Simulation summary

hafnium zirconium nickel sulfide (HfZrNiS4) (Cm), +2% biaxial (001) strain at constant perpendicular cell length
functional: HSE06
calculated E_gap: 0.99 eV

PdZn2 intermetallic (P4/mmm)
functional: PBEsol
E_form: -0.32 eV atom⁻¹

Cu2CdSiSeTe3 (Cm), ε_[100] = -3%, uniaxial
functional: PBEsol
calculated E_gap: 0.33 eV

Ru2PtNi (P4mm)
functional: HSE06
DOS near E_F (about ±0.2 eV): 0.840 states/eV per atom
Fermi-surface average of v_F: 5.404 10⁵ m/s

Li2CaBr4 (C2/m)
functional: r²SCAN+D3(BJ)-ATM
total (electronic + ionic) dielectric constant: 5.6

gallium aluminum nitride (Ga2Al3N5) (R3m)
functional: LDA
calculated E_gap: 3.08 eV
measured: Ga2Al3N5 (alloy, P63mc): band gap = 5.0 eV (film, 10 K, band-edge photoluminescence peak)

La2Co2AlSi (P4mm)
functional: HISS
remark: without LO-TO splitting
highest phonon wavenumber at q = 0 (without LO–TO splitting): 380 cm-1

Ag2GeTeO6 (R3), lattice fixed to that of Ag2SiTeO6
functional: RS-DDH+SOC
calculated E_gap: 2.93 eV

tin nitride (Sn4N) (Cmmm)
functional: LDA
remark: without LO-TO splitting
highest phonon wavenumber at q = 0 (without LO–TO splitting): 186 cm-1

Ti2PdAl3 intermetallic (R-3m)
functional: PBEsol
lowest q = 0 optical phonon frequency ν_opt (minus sign if imaginary): 105.9 cm-1

Zr2Si3 (Fdd2)
functional: vdW-DF-cx
remark: doubtful: it includes the strain energy of another functional's geometry
E_form: -0.69 eV atom⁻¹

magnesium cadmium mercury sulfide (MgCd2Hg2S5) (Imm2)
functional: PET-OMAD-S (machine-learned potential)
bulk modulus K: 58 GPa

Fe3Si (Fm-3m), -3.6% uniaxial strain along [110]
functional: rMS-RPBEl
DOS near E_F (about ±0.2 eV): 0.752 states/eV per atom
Fermi-surface average of v_F: 2.852 10⁵ m/s
spin polarization near the Fermi level: -17.07 %
maximum spin magnetic moment on a single atom: 2.513 Bohr magnetons
energy difference ΔE with respect to the unstrained lattice: 11.85 meV/atom
axial stress under uniaxial loading (tensile positive): -8.107 GPa
measured: unstrained Fe3Si (DO3 ordered, Fm-3m): ordered moment = 1.35 μB (for Fe, polarized neutron diffraction)

L21 TiFe2Ga
functional: MACE-MPA-0 (machine-learned potential)
cell volume per atom: 12.5 A^3/atom
measured: volume = 12.54 Å³/atom (diffraction)

CrIr3 intermetallic (R-3m)
functional: r2SCAN
remark: doubtful: two programs disagree under PBEsol
magnetization M: 0.32 μB per atom

Zn2GeSiN4 (I-42m), -2% uniaxial strain along [001]
functional: PBEsol
calculated E_gap: 1.86 eV

Ta4SbAs7 (P1)
functional: PBEsol
DOS near E_F (about ±0.4 eV): 0.140 states/eV per atom
formation energy referenced to the C2/m phases of TaAs2 and TaSb2: 19.04 meV/atom

2H delafossite CuAlO2, 8 GPa
functional: WC
calculated E_gap: 2.11 eV

barium gallium silicide (Ba2Ga3Si) (P-6m2)
functional: PET-OMAD-S (machine-learned potential)
bulk modulus K: 41 GPa

α-GeS, sheared by +4.5% between the [010] and [100] axes
functional: DD-RSH-CAM
calculated lowest direct band-gap energy E_dir: 1.762 eV
measured: unstrained GeS (Pnma): smallest direct gap = 1.6 eV (single crystal, room-temperature absorption)

ZrTi (P-3m1), 4 + 4 superlattice
functional: PBEsol+DMFT
largest screened d-shell local moment in the paramagnetic phase: 0.147 Bohr magnetons
largest unscreened (instantaneous) d-shell local moment: 1.671 Bohr magnetons
quasiparticle mass enhancement factor m*/m_b: 1.107

MgSn2 intermetallic (P-62m), lattice fixed to that of MgIn2
functional: r2SCAN
average nearest-neighbor distance: 3.200 angstrom
avg. NN distance at the Sn site (12 neighbors): 3.264 angstrom

TaNb3Pt intermetallic (Cm)
functional: LDA
DOS near E_F (about ±0.4 eV): 0.861 states/eV per atom

Y2Ni2GeSi (P-6m2), lattice fixed to that of La2Ni2GeSi
functional: PET-OMat-S (machine-learned potential)
remark: without LO-TO splitting
highest phonon wavenumber at q = 0 (without LO–TO splitting): 285 cm-1